{"formula": "cubic zirconium nitride", "xc": "PBEsol", "N(E) within ~0.2 eV of EF [states/eV per atom]": 0.325, "mean magnitude of the group velocity on the Fermi surface [10⁵ m/s]": 10.39, "shear modulus (VRH average) [GPa]": 162.5, "Young's modulus (Voigt–Reuss–Hill average) [GPa]": 406.1, "stiffness matrix element C11 [GPa]": 589.5, "stiffness matrix element C12 [GPa]": 110.2, "measured": "shear modulus = 153 GPa (rock salt, average shear modulus), Young's modulus = 510 GPa (fcc), C11 = 471 GPa (295 K, neutron scattering), C12 = 88 GPa (rock salt)"}
{"formula": "TiCu2MgO4", "sg": "P-6m2", "xc": "PET-OMat-S (machine-learned potential)", "volume [Å³/atom]": 11.5}
{"formula": "Ru2CoNi", "sg": "P3m1", "xc": "PET-OMat-S (machine-learned potential)", "stiffness matrix element C44 [GPa]": 97.17, "Poisson's ratio (Voigt–Reuss–Hill average)": 0.283, "isotropic aggregate VP [km/s]": 6.024, "S-wave velocity of the polycrystalline material [km/s]": 3.312, "θD from elastic constants [K]": 473.3}
{"formula": "PbScAsI2", "sg": "P-6m2", "xc": "rVV10", "crystallographic density Dx [g/cm^3]": 4.702, "average nearest-neighbor distance ⟨dNN⟩ [Å]": 3.015, "a [Å]": 4.437, "c lattice constant [Å]": 12.03, "mean distance d_avg of the 3 nearest atoms from the Sc site [Å]": 2.562}
{"formula": "y-yttrium disilicate", "case": "[100] axis strained uniaxially by -1%", "xc": "PBEsol", "a [Å]": 4.983, "lattice parameter b [Å]": 8.070, "c lattice constant [Å]": 7.339, "crystallographic density Dx [g/cm^3]": 4.115, "average nearest-neighbor distance ⟨dNN⟩ [Å]": 1.730, "minimum distance from O to its nearest neighbors [Å]": 1.611, "measured": "Y2Si2O7 (P21/m): a = 5.036, b = 8.065, c = 7.327 Å (single crystal, single-crystal X-ray diffraction, on the paper's own axes); unstrained Y2Si2O7 (keiviite, monoclinic, thortveitite group, C2/m): density = 4.05 g/cm³"}
{"formula": "Al2GaNP2", "sg": "P3m1", "xc": "PBEsol+D3(BJ)", "volume [Å³/atom]": 16.5}
{"formula": "FeCoNi2B2", "sg": "Fmm2", "xc": "MS2", "remark": "doubtful: it includes the strain energy of another functional's geometry", "E_f [eV/atom]": -0.19}
{"formula": "PdCs2C2", "sg": "P-3m1", "xc": "r2SCAN", "remark": "doubtful", "me* [m₀]": 0.47}
{"formula": "ScCu2", "sg": "I4/mmm", "case": "-0.8% biaxial strain in the (001) plane", "xc": "PET-MAD-S 1.6 (machine-learned potential)", "remark": "without LO-TO splitting", "highest optical phonon frequency at Γ [cm⁻¹]": 253}
{"formula": "cubic strontium titanate", "sg": "Pm-3m", "xc": "GW (G0W0 from PBEsol)", "computed Eg [eV]": 3.26, "measured": "band gap = 3.2 eV (298 K)"}
{"formula": "ordered Hf0.6Zr0.4N", "sg": "R-3m", "xc": "PBE", "volume [Å³/atom]": 11.9}
{"formula": "ordered Ga0.5Al0.5N", "sg": "Pmn21", "case": "at 4 GPa", "xc": "HSE06@PBE", "computed Eg [eV]": 4.45}
{"formula": "ordered Ga1.5Al0.5O3", "sg": "Cm", "case": "+3% shear deformation between [100] and [010]", "xc": "HSE06@PBE", "computed Eg [eV]": 4.14, "measured": "Ga1.5Al0.5O3 (alloy, monoclinic beta, C2/m): band gap = 5.15 eV (film, XPS energy loss onset)"}
{"formula": "ordered WSe1.25Te0.75", "sg": "Cm", "case": "(100)-plane biaxial strain: +1.6%", "xc": "SevenNet-0+D3(BJ) (machine-learned potential)", "volume [Å³/atom]": 22.5}
{"formula": "cubic strontium stannate", "xc": "SCAN", "computed Eg [eV]": 2.12, "measured": "SrSnO3 (Pnma): band gap = 3.93 eV"}
{"formula": "ordered Sr0.5Ca0.5HfO3", "sg": "Fm-3m", "xc": "PBEsol", "me* [m₀]": 0.48}
{"formula": "MoSeTe", "sg": "Imm2", "case": "Imm2 site ordering, fraction of unlike pairs = 65%", "xc": "rev-vdW-DF2", "E_f [eV/atom]": -0.46}
{"formula": "CrN", "sg": "I4/mmm", "case": "+2.4% biaxial strain in the (100) plane", "xc": "SCAN", "total magnetic moment per atom [μB/atom]": 0.00}
{"formula": "Mn2ZnTe3", "sg": "P-3m1", "xc": "RPBE", "total magnetic moment per atom [μB/atom]": 0.00}
{"formula": "BaMgF4", "sg": "Pmn21", "xc": "PBE", "volume [Å³/atom]": 15.5, "measured": "BaMgF4 (Cmc21): volume = 14.50 Å³/atom (200 K, diffraction)"}
{"formula": "rock-salt TiN", "sg": "Fm-3m", "xc": "PBE", "a [Å]": 4.249, "crystallographic density Dx [g/cm^3]": 5.357, "average nearest-neighbor distance ⟨dNN⟩ [Å]": 2.125, "minimum distance from N to its nearest neighbors [Å]": 2.125, "longest center-to-vertex distance in the N coordination polyhedron [Å]": 2.125, "measured": "a = 4.24 Å, density = 5.4 g/cm³ (cubic (fcc))"}
{"formula": "Sn2SSe", "sg": "R-3m", "xc": "PBEsol", "shear modulus (VRH average) [GPa]": 31.02, "Young's modulus (Voigt–Reuss–Hill average) [GPa]": 78.94, "stiffness matrix element C11 [GPa]": 97.81, "stiffness matrix element C12 [GPa]": 29.77, "stiffness matrix element C13 [GPa]": 46.26, "stiffness matrix element C33 [GPa]": 80.08}
{"formula": "LT-PtTiGe", "case": "(111)-plane biaxial strain: +1%", "xc": "r2SCAN", "remark": "without LO-TO splitting", "highest optical phonon frequency at Γ [cm⁻¹]": 246}
{"formula": "Pb2ZrNbO6", "sg": "Fm-3m", "xc": "PBE", "a [Å]": 8.255, "crystallographic density Dx [g/cm^3]": 8.201, "average nearest-neighbor distance ⟨dNN⟩ [Å]": 2.209, "d_min(Pb–any atom) [Å]": 2.919}
{"formula": "ordered In0.5Al0.5As0.5Sb0.5", "sg": "P-4m2", "xc": "r2SCAN", "a [Å]": 4.331, "c lattice constant [Å]": 12.28, "crystallographic density Dx [g/cm^3]": 4.882, "average nearest-neighbor distance ⟨dNN⟩ [Å]": 2.609}
{"formula": "AgK5Te3", "sg": "P-62m", "xc": "r2SCAN+rVV10", "computed minimum direct band gap [eV]": 1.474}
{"formula": "InLi2N", "sg": "Cmcm", "xc": "PET-MAD-S 1.6 (machine-learned potential)", "remark": "doubtful: it relaxed to a cell whose proportions differ from the given one's by over 8%", "E_f [eV/atom]": -0.27}
{"formula": "LiNbO3-type manganese metastannate", "case": "(0001)-plane biaxial strain: +1%", "xc": "rigid-ion Morse (force field)", "volume [Å³/atom]": 11.9, "measured": "unstrained MnSnO3 (R-3): volume = 12.02 Å³/atom (diffraction)"}
{"formula": "Sb (antimony)", "case": "nanosheet", "xc": "PBEsol", "computed Eg [eV]": 0.00}
{"formula": "CsPbCl3 (cesium lead chloride)", "sg": "I4/mcm", "xc": "PBE", "computed Eg [eV]": 2.39}
{"formula": "ordered Ga0.5Al1.5O3", "sg": "Cm", "case": "(001)-plane biaxial strain: +0.75%", "xc": "PBEsol", "remark": "doubtful", "hole eff. mass (directional harmonic avg.) [m₀]": 3.849}
{"formula": "cassiterite (tin dioxide)", "case": "(110)-plane biaxial strain: -2.4%", "xc": "HSE06@PBE", "computed minimum direct band gap [eV]": 2.857, "measured": "unstrained SnO2 (rutile, P42/mnm): band gap = 3.5 eV"}